Calculated properties

compound & symmetry & case & theory & remark & result & measured \\
\hline
tiemannite (HgSe) & - & tungsten on the mercury site (WHg), on 1 of 16 sublattice sites & PBEsol & - & substitutional energy 2.49 eV & - \\
Zn2SnGeP4 & I-4 & - & PBEsol & - & bulk modulus 78 GPa & - \\
NaScP$_{2}$S$_{6}$ & Fdd2 & bismuth on the sulfur site (BiS) (site 2 of 3), on 1 of 24 sublattice sites & r²SCAN & doubtful & theoretical largest spacing between adjacent energy levels near the Fermi level 0.878 eV & - \\
Sc$_{10}$Sb$_{3}$As$_{3}$ & P$\bar{6}$2m & neutral scandium-on-antimony antisite defect (ScSb), simulation box of 32 atoms & r²SCAN & - & average outward breathing displacement of the defect's nearest neighbours -0.042 Å; largest atomic shift in the host crystal 0.260 Å & - \\
Mo$_{3}$B$_{2}$ & P4/mbm & niobium on the molybdenum site (NbMo) (12-fold site), on 1 of 18 sublattice sites & r²SCAN+rVV10 & - & N(E) within ~0.4 eV of E$_{F}$ 0.484 states/eV per atom & - \\
GaAl$_{6}$As$_{7}$ & R3 & - & HSE06+SOC & - & theoretical largest spacing between adjacent energy levels near the Fermi level 2.054 eV; theoretical ε(lowest unoccupied) − ε(highest occupied) 2.054 eV & - \\
Mg4Pt2PdAg & R-3m & (11-20) surface, 9.0 Å film & HSE06 & - & work function φ 4.05 eV & - \\
Ba$_{2}$GaBi$_{5}$ & I4mm & neutral nitrogen interstitial defect (N$_\text{i}$), 32-atom supercell, elemental reference states & mBEEF & doubtful: it includes the strain energy of another functional's geometry & formation energy 1.03 eV & - \\
Cd$_{2}$Al$_{7}$GeAs$_{8}$S$_{2}$ & R3m & dopant pair: middle & PBEsol & doubtful: a label or description may not fit the structure that was computed & pair association energy (negative favors association) 0.014 eV & - \\
TiTaRu$_{2}$ & Cmmm & niobium on the titanium site (NbTi) (site 2 of 2), on 1 of 6 sublattice sites & r²SCAN & - & lattice constant a 6.414 Å; unit-cell edge length b 18.44 Å; lattice constant c 3.077 Å; mean dopant-site bond length (CN = 8) 2.670 Å; ΔV$_{atom}$/V$_{atom}$ 0.761 % & - \\
high-temperature hexagonal BaAl$_{2}$O$_{4}$ & - & - & HSE06+BSE & - & index of refraction n at a wavelength of 589 nm accounting for electron-hole attraction 1.793 & BaAl2O4 (P63): refractive index 1.683 (at 589 nm) \\
stannite-type Cu₂HgSnTe₄ & - & Ge on the Sn site, on 1 of 4 sublattice sites & r²SCAN+rVV10 & - & substitutional energy 0.38 eV & - \\
LiO$_{3}$ & Imm2 & (010) slab, t$_{film}$ = 9.9 Å & HSE06 & - & N(E) within ~0.2 eV of E$_{F}$ 0.136 states/eV per atom & - \\
Nb$_{2}$B$_{3}$ & C2/c & titanium on the niobium site (TiNb) (12-fold site), on 1 of 20 sublattice sites & r²SCAN & - & N(E) within ~0.4 eV of E$_{F}$ 0.273 states/eV per atom & - \\
SnGeSi8 & P1 & neutral Si vacancy (site 2 of 8), 30-atom cell & r²SCAN & - & average outward breathing displacement of the defect's nearest neighbours -0.564 Å; largest atomic shift in the host crystal 2.152 Å & - \\
Ba$_{2}$TeSe & P4/mmm & - & PBEsol & - & V/N 33.5 Å³ per atom & - \\
TiTa$_{3}$O$_{6}$ & R$\bar{3}$ & neutral hydrogen interstitial defect (H$_\text{i}$), simulation box of 40 atoms & HSE06 & - & theoretical largest spacing between adjacent energy levels near the Fermi level 1.183 eV; theoretical ε(lowest unoccupied) − ε(highest occupied) 0.000 eV & - \\
ScAgF$_{4}$ & P2$_{1}$/c & (010) slab, t$_{film}$ = 5.2 Å & PET-MAD-S 1.6+D3(BJ) (machine-learned potential) & - & surface energy per unit area 0.41 J m⁻² & - \\
rhombohedral LaAlO3 & R-3c & Ta substituting for Al, 1 in 8 & mBEEF & - & net spin magnetization integrated over the cell 1.999 Bohr magnetons & - \\
HfNiAuAl & P$\bar{3}$m1 & neutral aluminum monovacancy (VAl) (next to 6 Ni), simulation box of 32 atoms & PBEsol+DMFT & - & maximum long-time d-shell magnetic moment in the paramagnetic phase 0.052 Bohr magnetons; largest equal-time local magnetic moment of any d shell 1.021 Bohr magnetons & - \\
La$_{5}$Si$_{3}$O & P6$_{3}$/mcm & sulfur on the oxygen site (SO), on 1 of 4 sublattice sites & vdW-DF-cx & - & N(E) within ~0.4 eV of E$_{F}$ 0.688 states/eV per atom & - \\
IrNi$_{3}$Si$_{2}$ & Pmc2$_{1}$ & iron on the nickel site (FeNi) (next to 8 Ni and 5 Si), on 1 of 12 sublattice sites & PBEsol & - & substitutional energy 0.55 eV & - \\
Zr$_{2}$PtPd & Pmn2$_{1}$ & - & r²SCAN & - & lattice constant a 4.388 Å; unit-cell edge length b 6.398 Å; lattice constant c 5.429 Å; mass density 10.55 g/cc; nearest-neighbor distance averaged over all atoms 2.771 Å; average distance from Pd to its 9 nearest neighbors 2.840 Å & - \\
IrCo$_{2}$NiGa$_{4}$ & R$\bar{3}$m & (10$\bar{1}$0) slab, t$_{film}$ = 3.6 Å & PBEsol & - & surface energy per unit area 1.82 J m⁻² & - \\
MgHfCd2 & P4/mmm & - & r²SCAN & - & N(E) within ~0.4 eV of E$_{F}$ 0.412 states/eV per atom & - \\
LaAg$_{4}$Al$_{2}$ & I4/mmm & (100) slab, t$_{film}$ = 10.4 Å & r²SCAN & - & surface energy per unit area 1.12 J m⁻² & - \\
A15 Nb$_{3}$Al & - & - & MS1 & - & N(E) within ~0.4 eV of E$_{F}$ 1.210 states/eV per atom & - \\
Ag4Cu3Al & R3m & (11-20) surface, 7.0 Å film & r²SCAN+SOC & - & N(E) within ~0.2 eV of E$_{F}$ 0.264 states/eV per atom & - \\
Mg4N2HF & Imma & - & r²SCAN & - & theoretical bandgap 1.85 eV & - \\
Cu$_{2}$TeBr$_{6}$ & R$\bar{3}$ & nanosheet, 2 monolayers & rVV10 & - & harmonic mean of the directional hole effective masses 0.898 mₑ & - \\
Rb2PdP2 & Cmcm & (100) surface, 9.7 Å film & MACE-MPA-0 (machine-learned potential) & - & surface energy per unit area 0.29 J m⁻² & - \\
Ge$_{2}$SSe & Pmc2$_{1}$ & nanosheet, 3 monolayers & LDA & doubtful & ionization potential 4.58 eV & Ge2SSe (alloy, Pnma): ionisation energy 5.6 eV (XPS) \\